Li7SbO6 (R3): calculated and measured properties

Lattice constant c. Calculations give 14.49 Å with DFT (r2SCAN), 14.71 Å with DFT-PBE and 14.52 Å with DFT-PBEsol. Experiment gives 15.084 Å (diffraction).

Lattice constant a. Calculations give 5.528 Å with DFT (r2SCAN), 5.561 Å with DFT-PBEsol and 5.603 Å with DFT-PBE. Measurements give 5.393 Å (diffraction).

Volume. Calculations give 9.169 Å³/atom with r²SCAN+SOC, 9.26 Å³/atom with DFT-PBEsol, 9.52 Å³/atom with DFT-PBE, 8.899 Å³/atom with PET-OMAD-S+D3(BJ) (machine-learned potential), 9.614 Å³/atom with MACE-MPA-0 (machine-learned potential), 9.081 Å³/atom with PET-OMat-S+D3(BJ) (machine-learned potential), 9.17 Å³/atom with DFT (r2SCAN), 9.253 Å³/atom with PET-OMAD-S (machine-learned potential), 9.508 Å³/atom with PET-OMat-S (machine-learned potential), 9.08 Å³/atom with r²SCANh and 10.21 Å³/atom with RPBE. Measurements give 9.05 Å³/atom (diffraction).